When a two-dimensional (2D) nanosheet of GeSe is calculated with PBEsol, the ionization energy is 4.52 eV. We ran PBE+U on a (100) slab of InCu3O2 (P2, No. 3) (4.6 Å film) and found that its ionization energy is 4.46 eV. When a (001) thin film of CrO2 (about 7 Å thick) is calculated with PBE, the ionization energy is 6.28 eV. We ran r2SCAN+D3(BJ) on a sheet of ZrPtS2Se2 (Pm) (1 layer) (remark: doubtful) and found that its ionization energy is 6.11 eV. When a (100) slab of Si3GeSn2 (Imm2, No. 44) (8.2 Å film, hydrogen-capped) is calculated with HSE06@PBE, the ionization energy is 4.82 eV. When a (11-20) slab of CuPt-ordered Ga2PAs (7.8 Å film) is calculated with PBE0@PBE, the ionization energy is 5.87 eV. When a (110) slab of zinc-blende CuCl (F-43m, No. 216) (9.6 Å film) is calculated with PBE (remark: doubtful: the cells may differ in a second way, such as a distortion that only some of them made, so their differences needn't come from the stated change), the ionization energy is 5.21 eV. We ran PBEsol on a sheet of Al3BP4 and found that its ionization energy is 5.36 eV. When a (010) slab of SnMgO2 (P21/m, No. 11) (5.3 Å film) is calculated with PBE+D3(BJ), the ionization energy is 4.44 eV. We ran PBE on a two-dimensional (2D) nanosheet of AlGa5Se6 (remark: doubtful) and found that its ionization energy is 5.77 eV. We ran r2SCAN+rVV10 on a two-dimensional (2D) nanosheet of PbO (P4/nmm, No. 129) (3 layers) and found that its ionization energy is 4.40 eV. We ran rev-vdW-DF2 on a two-dimensional (2D) nanosheet of 6R-PbI2 (1 layer) and found that its ionization energy is 6.49 eV. When a (0001) slab of hexagonal La2O3 (12.1 Å film) is calculated with PBEsol, the ionization energy is 5.55 eV. We ran PBE on a (11-20) slab of InN (9.0 Å film) and found that its ionization energy is 5.34 eV. We ran r2SCAN on a (11-20) slab of Al2AsSb (R3m, No. 160) (4.2 Å film) and found that its ionization energy is 5.66 eV. We ran PBE on a (001) slab of SiGe (C2/c, No. 15) (8.3 Å film, hydrogen-capped) and found that its ionization energy is 4.96 eV. We ran rev-vdW-DF2 on a two-dimensional (2D) nanosheet of LiAgReI6 (R3, No. 146) (1 layer) and found that its ionization energy is 5.80 eV. When a (100) slab of Si3C2Ge (Imm2, No. 44) (6.2 Å film) is calculated with PBEsol, the ionization energy is 5.18 eV. When a two-dimensional (2D) nanosheet of TlGeF3 is calculated with PBEsol, the ionization energy is 6.24 eV. When the (100) surface of HfZrO4 (Pmmn) (7.1 Å film) is calculated with LDA, the ionization energy is 6.03 eV. We ran PBE on the (11-20) surface of α-GeTe (R3m) (8.4 Å film) and found that its ionization energy is 4.75 eV. When a (10-10) slab of Al2InGa3Sb6 (P31m, No. 157) (19.7 Å film) is calculated with PW91, the ionization energy is 4.61 eV. When the (11-20) surface of Pb3Sn2S2Se3 (R-3m) (8.6 Å film) is calculated with PBEsol, the ionization energy is 4.65 eV. We ran PBEsol+D3(BJ) on a (11-20) slab of CdZnTe2 (R3m, No. 160) (4.4 Å film) and found that its ionization energy is 5.44 eV. When a two-dimensional (2D) nanosheet of t-BaSnF4 (2 layers) is calculated with PBEsol+D3, the ionization energy is 5.61 eV. When a two-dimensional (2D) nanosheet of rhombohedral CrBr3 (2 layers) is calculated with LDA, the ionization energy is 6.25 eV. When a two-dimensional (2D) nanosheet of BiSb3Se2Te4 is calculated with PBEsol, the ionization energy is 5.03 eV. We ran PBEsol on a (10-10) slab of w-BN (13.3 Å film) and found that its ionization energy is 6.50 eV. We ran r2SCAN on the (11-20) surface of MgZnSSe (R3m) (8.0 Å film) and found that its ionization energy is 6.29 eV. When a two-dimensional (2D) nanosheet of orthorhombic GeS (3 layers) is calculated with rVV10, the ionization energy is 5.12 eV. Experimentally, GeS (orthorhombic layered, Pnma) has an ionisation energy of 5.74 eV (XPS). We ran LDA on a (110) slab of CaBrCl (P2/m, No. 10) (7.1 Å film) and found that its ionization energy is 7.02 eV. When a two-dimensional (2D) nanosheet of BiSbSeTe2 (P2/m, No. 10) (2 layers) is calculated with r2SCAN+rVV10, the ionization energy is 5.13 eV.